- Hf5CoSn3 [P63/mcm]: GGA-PBE average volume per atom 20.9 Å3/atom
- purple plague (gold dialuminide) [Fm-3m]: PET-OMat-S (machine-learned potential) (remark: without LO-TO splitting) highest-frequency Γ mode without LO–TO splitting 232 cm⁻¹
- CdHgZr2S6 [R32], +1.6% biaxial strain in the (0001) plane, other dimensions held: GGA-PBEsol average nearest-neighbor distance ⟨d_NN⟩ 2.516 Å, min. Cd–1NN distance 2.504 Å, longest Cd–X distance (X = first-shell neighbor) 2.504 Å
- HfSnS4, nanosheet: r²SCAN VBM depth below vacuum 6.94 eV
- LaTa3O9 [C2/m], +2% uniaxial strain along [010], other dimensions held: GGA-PBEsol (remark: doubtful) m_e* 0.47 m₀
- RbSrInP2 [P-4m2]: PBE0@PBE calculated minimum direct energy gap 1.977 eV
- wurtzite SiGe [P63mc], -0.75% uniaxial strain along [1-100]: PW91 lowest zone-centre optic mode frequency (negative when imaginary) 70.80 cm⁻¹
- Na3K2F5 [R-3m]: SevenNet-l3i5 (machine-learned potential) average volume per atom 15.5 Å3/atom
- Mn2NBr [P3m1], on the lattice of Co2NBr: GGA-PBEsol (remark: doubtful) mean Fermi speed 2.020 10⁵ m/s, maximum local spin moment 2.388 μB
- CdSnO3 [R32]: r²SCAN elastic stiffness constant C33 221.1 GPa, elastic stiffness constant C44 53.94 GPa, Hill-averaged Poisson ratio 0.350, polycrystalline P-wave velocity 5.692 km/s, transverse wave speed c_T in a polycrystalline solid 2.733 km/s, Debye temperature derived from elastic moduli 390.2 K; vs expt.: CdSnO3 (perovskite structure, Pnma): longitudinal speed of sound = 6.33 km/s (polycrystal), transverse speed of sound = 3.38 km/s (polycrystal)
- SnPtS2Se2 [Imm2]: GGA-PBE enthalpy of formation -0.38 eV atom⁻¹
- Ga3ScAl2N6 [P31m]: LAK calculated E_g 3.48 eV
- TaBiV2O10 [Pm], on the lattice of TaNbV2O10: GGA-PBE hole effective mass (harmonic mean over directions) 2.140 m₀
- B2AsSb [P3m1], -2.4% biaxial strain in the (0001) plane: GGA-PBE lowest zone-centre optic mode frequency (negative when imaginary) 108.5 cm⁻¹
- Sr2ZrHfO6 [P4/mmm], at 8 GPa: rVV10 calculated E_g 3.61 eV
- CdSnSTe [R3m]: PET-OMat-S (machine-learned potential) arithmetic mean of the Voigt and Reuss shear moduli 8.46 GPa, Hill-averaged Young's modulus 22.63 GPa, elastic stiffness constant C11 51.44 GPa, elastic stiffness constant C12 39.55 GPa, elastic stiffness constant C13 7.56 GPa, elastic stiffness constant C33 25.82 GPa
- ZrSSe [C2/m], on the lattice of SnSSe: PBE+D3(BJ) calculated E_g 0.33 eV; vs expt.: unstrained ZrSSe (alloy, P-3m1): band gap = 1.32 eV (optical absorption)
- Ga2S2Se [P-3m1], at 1.5 GPa: rVV10 electronic DOS in a window of about ±0.2 eV centered on the Fermi energy 0.536 states/eV per atom
- Al4AsPSb2 [Pmm2], Pm order with 62% unlike pairs: GGA-PBE average volume per atom 26.0 Å3/atom
- Li2ZnOSe [P4/mmm], +1.2% uniaxial strain along [100]: GGA-PBE average volume per atom 13.0 Å3/atom
- ZrTaGe2 [R-3m]: GGA-PBE lowest zone-centre optic mode frequency (negative when imaginary) 119.7 cm⁻¹
- aluminum orthoniobate [I-4m2]: r²SCAN (remark: doubtful) m_e* 0.58 m₀
- NbMoS4, nanosheet: GGA-PBEsol enthalpy of formation -1.04 eV atom⁻¹
- HgMg3S4 [Pm], at 4.5 GPa: GGA-PBE hole effective mass (harmonic mean over directions) 0.566 m₀
- rocksalt zinc monoxide: PBEsol+D3(BJ) average volume per atom 9.5 Å3/atom; vs expt.: ZnO (P63mc): volume = 11.80 Å³/atom (diffraction)
- PAsO4 [Pnma]: rev-vdW-DF2 average volume per atom 12.5 Å3/atom; vs expt.: volume = 12.71 Å³/atom (diffraction)
- In2Ga2AlSb5 [Imm2]: GGA-PBE (remark: doubtful) Debye temperature derived from elastic moduli 222.1 K
- thallium cadmium triiodide [Cmcm]: WC (remark: doubtful) m_e* 0.91 m₀
- WMoS3Te [P3m1], +3% biaxial strain in the (0001) plane: PET-MAD-S 1.6+D3(BJ) (machine-learned potential) (remark: without LO-TO splitting) highest-frequency Γ mode without LO–TO splitting 423 cm⁻¹
- MnFeNiO4 [Imma], -0.8% uniaxial strain along [100]: GGA-PBEsol calculated E_g 0.00 eV
- NaAu3S2 [C2/m]: GGA-PBE average volume per atom 24.8 Å3/atom
- YZrFe2Co2 [Imm2]: DFT-LDA magnetization M 0.71 μ_B/atom